Q: What does PET-OMat-S (machine-learned potential) give for NbNi3Si2 (C2/m) (remark: without LO-TO splitting)?
A: The highest Γ-point phonon frequency is 478 cm⁻¹.

Task: estimate the vdW-DF-C09 result for CsSnSb (P6₃mc, No. 186) (remark: without LO-TO splitting).
Answer: highest Γ-point phonon frequency 169 cm⁻¹

Task: estimate the rVV10 result for Na₂H₁₁PO₈ (Pmn2₁, No. 31) (uniaxially strained by +3% along [100], zero transverse strain) (remark: without LO-TO splitting).
Answer: highest Γ-point phonon frequency 3439 cm⁻¹

Task: estimate the DFT (PBEsol) result for Pt3C (P6322) (remark: without LO-TO splitting).
Answer: highest Γ-point phonon frequency 512 cm⁻¹

Task: estimate the DFT (PBEsol) result for MgSc₂Ir (P4/mmm, No. 123) (remark: without LO-TO splitting).
Answer: highest Γ-point phonon frequency 260 cm⁻¹

Task: estimate the SevenNet-0 (machine-learned potential) result for Fe₂Co₃Mn₄ (C2/m, No. 12) (remark: without LO-TO splitting).
Answer: highest Γ-point phonon frequency 266 cm⁻¹

Task: estimate the DFT (PBEsol) result for Cs₂HI (P4/mbm, No. 127) (biaxially strained by -0.5% in the (001) plane) (remark: without LO-TO splitting).
Answer: highest Γ-point phonon frequency 613 cm⁻¹

Task: estimate the SevenNet-l3i5 (machine-learned potential) result for Sr₂AgAuO₄ (C2/m, No. 12) (remark: without LO-TO splitting).
Answer: highest Γ-point phonon frequency 542 cm⁻¹

Task: estimate the PET-MAD-S 1.6+D3(BJ) (machine-learned potential) result for C₈H₇NO₂ (P2₁, No. 4) (at p = 1 GPa) (remark: without LO-TO splitting).
Answer: highest Γ-point phonon frequency 3406 cm⁻¹

As measured, KBr (Fm-3m) has a highest zone-centre phonon of 115 cm⁻¹ (film, far-infrared transmission).
Q: What does DFT (PBEsol) give for rock-salt KBr (Fm-3m) (+1.5% uniaxial strain along [111]) (remark: without LO-TO splitting)?
A: The highest Γ-point phonon frequency is 112 cm⁻¹.

Q: What does DFT (PBEsol) give for AlAuB₄ (P6/mmm, No. 191) (remark: without LO-TO splitting)?
A: The highest Γ-point phonon frequency is 925 cm⁻¹.

Q: What does rVV10 give for C₂P₄O₄Se₃ (C2/c, No. 15) (remark: without LO-TO splitting)?
A: The highest Γ-point phonon frequency is 1426 cm⁻¹.

Q: What does PET-MAD-S 1.6 (machine-learned potential) give for Tl₃BiTe₄ (I4/mmm, No. 139) (remark: without LO-TO splitting)?
A: The highest Γ-point phonon frequency is 104 cm⁻¹.

Task: estimate the EAM (force field) result for TiPd2Ag4 (C2/m) (remark: doubtful: it relaxed to a cell whose proportions differ from the given one's by over 8%; without LO-TO splitting).
Answer: highest Γ-point phonon frequency 236 cm⁻¹

Q: What does DFT (PBEsol) give for RhCoAl₂ (Fm3̄m, No. 225) (remark: without LO-TO splitting)?
A: The highest Γ-point phonon frequency is 351 cm⁻¹.

Task: estimate the DFT-LDA result for carbon ditelluride (Cmce, No. 64) (remark: doubtful: it relaxed to a cell whose proportions differ from the given one's by over 8%; without LO-TO splitting).
Answer: highest Γ-point phonon frequency 1004 cm⁻¹

Q: What does DFT (PBEsol) give for K₂Au₂SnTe₄ (C222, No. 21) (remark: without LO-TO splitting)?
A: The highest Γ-point phonon frequency is 179 cm⁻¹.

Q: What does DFT (r2SCAN) give for Cu₂HgSiSSe₃ (Cm, No. 8) (remark: without LO-TO splitting)?
A: The highest Γ-point phonon frequency is 465 cm⁻¹.

Q: What does PET-OMat-S (machine-learned potential) give for TaCo3B2 (P6/mmm) (remark: without LO-TO splitting)?
A: The highest Γ-point phonon frequency is 747 cm⁻¹.

Task: estimate the MACE-MPA-0 (machine-learned potential) result for Fe2Ir2Pd3 (R3m) (remark: without LO-TO splitting).
Answer: highest Γ-point phonon frequency 260 cm⁻¹

Task: estimate the r2SCAN+D3(BJ) result for lanthanum dititanate (P2₁, No. 4) (remark: without LO-TO splitting).
Answer: highest Γ-point phonon frequency 802 cm⁻¹

Task: estimate the MACE-MPA-0 (machine-learned potential) result for Pt₂GeSi₂ (P6₃/mmc, No. 194) (remark: without LO-TO splitting).
Answer: highest Γ-point phonon frequency 317 cm⁻¹

Task: estimate the HSEsol result for TiAg₂Al (Fm3̄m, No. 225) (remark: without LO-TO splitting).
Answer: highest Γ-point phonon frequency 242 cm⁻¹

Task: estimate the PET-MAD-S 1.6 (machine-learned potential) result for Cs₄AuI₂Cl (P1̄, No. 2) (remark: without LO-TO splitting).
Answer: highest Γ-point phonon frequency 97 cm⁻¹

Task: estimate the MACE-MPA-0 (machine-learned potential) result for Pb4Sn2SeTe5 (P3m1) (remark: without LO-TO splitting).
Answer: highest Γ-point phonon frequency 143 cm⁻¹

Task: estimate the PET-OMat-S (machine-learned potential) result for BaSrCr₄O₈ (P3̄1m, No. 162) (remark: without LO-TO splitting).
Answer: highest Γ-point phonon frequency 562 cm⁻¹

Task: estimate the MACE-MPA-0 (machine-learned potential) result for CoNi₃Pd₂ (P3m1, No. 156) (remark: without LO-TO splitting).
Answer: highest Γ-point phonon frequency 258 cm⁻¹

Task: estimate the MACE-MPA-0 (machine-learned potential) result for Rb₂CuMnCl₆ (P3̄m1, No. 164) (remark: without LO-TO splitting).
Answer: highest Γ-point phonon frequency 247 cm⁻¹

Task: estimate the MACE-MPA-0 (machine-learned potential) result for CoIrGeSi₃ (R3m, No. 160) (remark: without LO-TO splitting).
Answer: highest Γ-point phonon frequency 351 cm⁻¹

Q: What does DFT-LDA give for Li₂RhGa (F4̄3m, No. 216) (remark: without LO-TO splitting)?
A: The highest Γ-point phonon frequency is 451 cm⁻¹.

Q: What does DFT (PBEsol) give for AgNCO (R3m, No. 160) (remark: without LO-TO splitting)?
A: The highest Γ-point phonon frequency is 2186 cm⁻¹.

Q: What does r2SCAN+rVV10 give for C10H22MnN4O16P4 (P-1) (at 7.5 GPa) (remark: without LO-TO splitting)?
A: The highest Γ-point phonon frequency is 3535 cm⁻¹.